First-principles data

[rev-vdW-DF2] elementary step Ta(CH3)Cl2* + * → TaCl2* + CH3* on Si-terminated TaSi2(10-12): stretched Ta-C bond length in the TS geometry (bond breaking) = 3.38 Å, ν_imag of the transition state (magnitude, slab frozen) = 54 cm-1, net atomic Bader charges summed over the adsorbate in the transition state = -0.29 e, ZPE correction to the forward barrier = -0.03 eV
[RPBE//rev-vdW-DF2] AlCpCl adsorbed on Al/Sc-terminated Al3Sc(111) (remark: the same calculation in rev-vdW-DF2 missed its lab check; some starts fell apart, so it may be short-lived): energy of formation from Al(s), CH4(g), HCl(g) and H2(g) = 5.05 eV
[r2SCAN meta-GGA] R3m InGaZnO4 with 25% of the Zn atoms replaced by Ta (3.1×10²¹ cm⁻³), crystal with separate Ga and Zn layers, neutral dopants in a periodic supercell, undoped r2SCAN lattice parameters, Cs site symmetry, without SOC (remark: not checked against measurements; another form is close in energy, and other methods may prefer it): electron–dopant coupling strength (RMS matrix element × cell volume, Δk = 1.12 Å⁻¹, 2.69 eV from the CB edge) = 39 eV Å³
[r2SCAN-D4//ωB97X-D3(BJ)] gaseous SeS2, name: selenium disulfide (remark: this method's mean absolute error is over its lab check's limit): ionisation energy (vertical) = 9.43 eV, EA_adiab = 2.58 eV
[RPBE + transition-state theory with a kT/h prefactor] a Ge dangling bond (backed by two Ge and one O) near the interface of Al2O3 on Ge(001), 0.3 Å into the Ge from interface 2, the lower (001) face of Ge against Al2O3, total charge 0, reaction: Ge• + H2O → Ge-OH + H (remark: one path at one site in one model; the bonds that change differ from those named; the released atom ends up bonded, not free; a carrier stays in the bands, so the reacting atoms have another charge; not checked against measurements): decadic logarithm of the forward rate constant in 1/s, corrected for zero-point energy, at 125 °C = -3.4, decadic logarithm of the forward rate constant in 1/s, corrected for zero-point energy, at 400 °C = 3.5, log10(k_rev/s⁻¹) with zero-point energy correction at 125 °C = -1.1, log10(k_rev/s⁻¹) with zero-point energy correction at 400 °C = 4.9
[r2SCAN meta-GGA] a-InGaZnO4 model prepared by cooling at 270 K/ps, In atom (bonded to 6 O; 3.42 Å from the defect) at interstitial H (charge -1; as a hydroxyl; nearest metals In at 2.6 Å, In at 2.7 Å, Ga at 2.8 Å, In at 2.8 Å and In at 3.0 Å) (remark: not checked against measurements; a learned potential made the glass; metals trap two of the electrons, and in HSE06 such forms are almost never as stable as charge +1; includes a lasting rearrangement of the glass; without the cell's charged background, about 0.2 eV higher per unit of positive charge; with the core hole its sign may differ): initial-state In 1s core-level binding energy shift relative to the In average in the defect-free film = 0.24 eV, defect-induced initial-state shift in the In 1s binding energy of the same atom = 0.29 eV
[harmonic transition-state theory on optB88-vdW//rev-vdW-DF2] loss of one F atom from adsorbed SiFI3 to the Ni/Si-terminated NiSi(111) surface, leaving SiI3* and F* (remark: the same calculation in rev-vdW-DF2 missed its lab check on barriers; the path may rise further; only an estimate, as no saddle converged; further bonds break past the saddle): log10 of the forward rate coefficient in s⁻¹ at 200 °C = 8.9, log10 of the forward rate coefficient in s⁻¹ at 300 °C = 9.5, log10 of the forward rate coefficient in s⁻¹ at 400 °C = 10.0, log₁₀(k_−1/s⁻¹), reverse step, per site with θ = 1 for each reacting adsorbate, T = 300 °C = -4.3, log10 of the reactive sticking coefficient at 300 °C = -1.0
[RPBE//r2SCAN+rVV10] Nb(110) with 7.3 F per nm² on its terrace, etch step *NbOF2 + *F → NbOF3(g) (the Nb is an adatom, and takes F from the terrace), 1.23 nm² cell (remark: not checked against measurements; a higher saddle may lie on the way): ΔE‡ = 0.32 eV, activation energy of the reverse reaction, measured from the adsorbed products = 0.03 eV, overall activation barrier including product desorption (maximum energy increase from any state to a subsequent one) = 1.30 eV
[LAK ΔSCF on r2SCAN geometries] amorphous In-Ga oxide (In:Ga = 2:1), Ga atom (with a share of the trapped electrons; neighbours O at 1.88, 1.95 and 1.98 Å; nearest metal In at 2.60 Å; 2.37 Å from the defect) at interstitial H (charge -1; as a hydroxyl; nearest metals Ga at 2.4 Å, In at 2.7 Å, In at 2.8 Å, In at 2.8 Å and In at 3.2 Å) (remark: not checked against measurements; a learned potential made the glass; it may ionize in a larger cell; metals trap two of the electrons, and in HSE06 such forms are almost never as stable as charge +1; without the cell's charged background, about 0.2 eV higher per unit of positive charge): Ga 2p core-level shift (CLS) from the mean Ga binding energy in the pristine film = -0.45 eV
[B2GP-PLYP-D3(BJ)//ωB97X-D3(BJ)] gas-phase ion-pair formation e⁻ + Me2CO → CH3C(O)CH2⁺ (rearranged) + H⁻ + e⁻, parent molecule: acetone (remark: not checked against measurements): thermochemical threshold at 0 K = 10.21 eV
[r2SCAN meta-GGA] nitrogen solute at the Σ3[1-10](111) symmetrical tilt grain boundary in body-centered cubic tungsten, one impurity atom per 0.70 nm² (remark: not checked against measurements): bulk-to-free-surface segregation energy of an interstitial solute in W, solute left as cleaved (negative ⇒ segregation favoured) = -3.01 eV
[rev-vdW-DF2] decomposition SiHI2* → SiI2* + H* over MnP-structured RhSi (011), Si termination, axes b < a < c (remark: not checked against measurements): reaction energy with each species adsorbed separately = -0.20 eV
[r2SCAN meta-GGA] Hf3Nb2Ga3 (space group P63/mcm): unit-cell parameter a = 7.901 Å, unit-cell edge length c = 5.436 Å; vs measured: a = 7.879, c = 5.447 Å (diffraction)
[ωB97X-D3(BJ)] gaseous Mo(C6H6)(CO), name: (benzene)(carbonyl)molybdenum: ZPE correction = 3.018 eV
[r2SCAN+rVV10] one Au atom on substrate-free monolayer 1H-WS2 with a W-centred vacancy including three of its first-shell S atoms (cut from the top face), as adsorbed, bottom-side approach: electrons lost by Au according to Bader charge analysis = -0.14 e, Hirshfeld spin population of Au, N↑ − N↓ = 0.01 μB, total magnetisation = 1 μB, shortest Au–W distance d_min = 2.69 Å
[scalar-relativistic r2SCAN] Al + Pb system (two neutral atoms in free space), lowest state found, φ defined by V(r) = (Z_1Z_2e²/4πε_0r)φ(r) (remark: not checked against measurements): screening function χ at an internuclear separation of 0.6 Å = 0.0349, screening function χ at an internuclear separation of 0.7 Å = 0.0246, screening function χ at an internuclear separation of 0.8 Å = 0.0176, screening function χ at an internuclear separation of 0.9 Å = 0.0125
[B2GP-PLYP-D3(BJ)//ωB97X-D3(BJ)] gas-phase dissociative electron attachment e⁻ + Fe(CO)4(NCMe) → Fe(CO)3(NCMe)⁻ + CO, NCMe: acetonitrile (remark: not checked against measurements; the double hybrid and the other functionals disagree; spin-contaminated): thermochemical threshold at 0 K = 2.53 eV
[r2SCAN-D4//PBE0-D3(BJ)] gas-phase reaction WF6(CO) → WF6 + CO (remark: this method missed its lab check; a ligand is only loosely held): bond dissociation energy at 298 K (as an enthalpy) = 0.0 kJ mol⁻¹
[optB88-vdW//rev-vdW-DF2] deposition of NbSi2(s) from NbF5(g) and 13/2 Si2H6(g), releasing 5/4 SiF4(g) and 39/4 SiH4(g) (remark: this method missed its lab check, putting depositions too far uphill): reaction energy (electronic) = -4.08 eV, ΔG at 200 °C with each gas at 1 bar = -5.45 eV, ΔG at 300 °C with each gas at 1 bar = -5.71 eV, ΔG at 400 °C with each gas at 1 bar = -5.94 eV
[r2SCAN+rVV10] In-doped layered hexagonal AlN (16.7% of cation sites, layers held flat), in-plane lattice fixed to that of wurtzite (0001) at +2% biaxial strain, one Al40In8N48 special quasirandom structure (remark: not checked against measurements): total energy difference with respect to the wurtzite-phase film = 367.4 meV per formula unit
[r2SCAN meta-GGA] Ir (fcc) sigma-9 (114)[1-10] symmetric tilt boundary containing Mn, replacing iridium 3.0 Å from the grain-boundary plane, one solute atom for every 1.25 nm² (remark: this method missed its lab check): impurity segregation energy with respect to the substitutional position in bulk Ir (negative = attractive) = -0.13 eV
[scalar-relativistic r2SCAN] an isolated pair of neutral Co and La atoms, lowest electronic state found, the interaction energy over the bare nuclei's repulsion (remark: not checked against measurements; r2SCAN's free Co atom has a configuration that isn't the lowest in CCSD(T); r2SCAN's free La atom has a configuration that isn't the lowest in CCSD(T)): screening function χ at an internuclear separation of 1 Å = 0.00598, screening function χ at an internuclear separation of 1.1 Å = 0.00382, screening function χ at an internuclear separation of 1.2 Å = 0.00240, screening function χ at an internuclear separation of 1.3 Å = 0.00144, screening function χ at an internuclear separation of 1.4 Å = 0.000790, screening function χ at an internuclear separation of 1.5 Å = 0.000343
[r2SCAN+rVV10] one W atom on free-standing pristine graphene, at 4% biaxial tension (remark: this method missed its lab check): binding energy at the most stable site, relative to the free atom (positive = bound) = 0.85 eV, energy of the transition state for crossing the sheet, with the free atom as zero = 2.79 eV, energy relative to bulk W at its deepest site = 7.51 eV, formation energy of the pass-through transition state, referenced to bulk W = 11.15 eV
[rev-vdW-DF2] H-elimination step cyclo[CH2CH2CH2CH2CH2CH2CH2CH2]* → cyclo[CH2CH2CH2CH2CH2CH2CH2CH]* + H* on an Cu(111) slab (remark: not checked against measurements): reaction energy with each species adsorbed separately = 1.03 eV
[r2SCAN meta-GGA] Ag at the Σ19 (116)[1-10] symmetric tilt grain boundary in bcc Mo, one impurity atom per 0.61 nm² (remark: only its sign was checked against measurements): Δ(2γ_int) per solute atom in the Rice-Wang model, solute at its most stable site on either fracture surface (negative = embrittling) = -1.40 eV, ΔW_sep per unit area with the solute on its preferred fracture surface, at the most stable site = -0.37 J/m²
[ωB97M-V//r2SCAN+rVV10] (111) CdF2 surface, reaction Cd* + F* + HCl(g) → CdCl* + HF(g) at a top Cd atom (originally bonded to 7 F), cell area 1.50 nm² (remark: not checked against measurements): ΔE_uptake of the ligand = -0.76 eV
[PBE0-D3(BJ)//ωB97X-D3(BJ)] the gas-phase dissociative electron attachment e⁻ + TeO2Br → TeOBr⁻ + O (remark: not checked against measurements; a ground state's spin is unsure): thermochemical threshold at 0 K = 0.19 eV
[HSE06 on r2SCAN+rVV10 geometries] Ta dopant on the Hf site at the 180° (010) domain wall in orthorhombic Pca2_1 HfO2, defect of charge +1 at (0, 0, 0) in paraelectric parent coordinates, one per 53 Å² of Pbca-like wall, tetragonal pattern inverted, polar layers unshifted, oxygen traversing the cation plane as the wall advances (remark: not checked against measurements; uncorrected for its images' field, which can attract the wall): easier-direction activation barrier for a domain-wall step across the defect = 1.016 eV, barrier to the wall stepping through the defect in the less favourable direction = 1.024 eV, Ea for domain-wall motion past the defect (overall, easy direction) = 1.075 eV, overall activation energy for the domain wall to cross the defect, harder direction = 1.075 eV
[DD-r2SCAN] cubic diamond (C), yttrium on a lattice site, ground-state configuration in each charge state: defect relaxation volume for q = 0 = 17.1 Å³, minimum dE_f/dε over defect orientations for biaxial tensile strain in the (001) plane, charge state 0 = -911 meV/%, largest (most positive or least negative) strain derivative of the formation energy among defect orientations, (001) biaxial tension, q = 0 = -882 meV/%, minimum ∂E_form/∂ε over orientations, uniaxial tension along [110] with lateral relaxation, charge state 0 = -612 meV/%, strain derivative of the defect formation energy for uniaxial stress along [110] (tensile strain positive), charge state 0, maximum over defect orientations = -290 meV/%
[r2SCAN meta-GGA] In2O3 in the amorphous state, In atom (bonded to 5 O; 2.78 Å from the defect) at interstitial H (charge +1; as a hydroxyl; nearest metals In at 2.5 Å, In at 2.6 Å, In at 2.7 Å, In at 2.8 Å and In at 3.0 Å) (remark: such values missed their lab check, which had only other elements; a learned potential made the glass; the sign means little, as η is near 1): ¹¹⁵In quadrupolar coupling constant C_Q = 194 MHz, asymmetry parameter η of the electric field gradient tensor = 0.99
[HSE06 on r2SCAN geometries] Ge (Fd-3m) with Bi on 1.85% of the Ge sites (8.1×10²⁰ cm⁻³), periodic array of neutral dopants, at the undoped r2SCAN lattice, no spin-orbit coupling, conduction band edge taken at L (remark: not checked against measurements; the sampled k-points may miss some valleys): Fermi level position with respect to the conduction band edge (EF − Ec) = 0.437 eV
[DFT-LDA] polar Pca2₁ phase of Hf0.5Zr0.5O2 with 6.25 cat.% Ga and compensating vacancies on 1.56% of O sites, on a (001) polar-phase template at +1% epitaxial strain, in its own energetically favored orientation, one Hf15Zr15Ga2O63 quasirandom configuration (remark: not checked against measurements): relative energy with respect to the ferroelectric Pca2_1 film = -4.6 meV per formula unit